According to DFT-PBEsol, Sr$_{2}$ZnSbAs [Cmc2$_{1}$] has a volume per atom of 29.0 Å³/atom.

According to DFT-PBEsol, chalcostibite CuSbS2 [Pnma] (+1.2% biaxial strain in the (100) plane) has a volume per atom of 20.3 Å³/atom. Experiment gives unstrained CuSbS2 (Pnma) a volume of 20.69 Å³/atom (diffraction).

According to PET-OMat-S (machine-learned potential), magnesium metasilicate (MgSiO$_{3}$) [Ibam] has a volume per atom of 14.4 Å³/atom. When MgSiO3 (Pbca) is measured, the volume is 10.42 Å³/atom (diffraction).

According to DFT (LDA), Sr3AlO [Pm-3m] has a volume per atom of 25.7 Å³/atom.